Benchmark for C6H15NO4 (C2)

Volume: calculated: r2SCAN+rVV10 7.81 Å³/atom | measured: 8.24 Å³/atom (173 K, diffraction)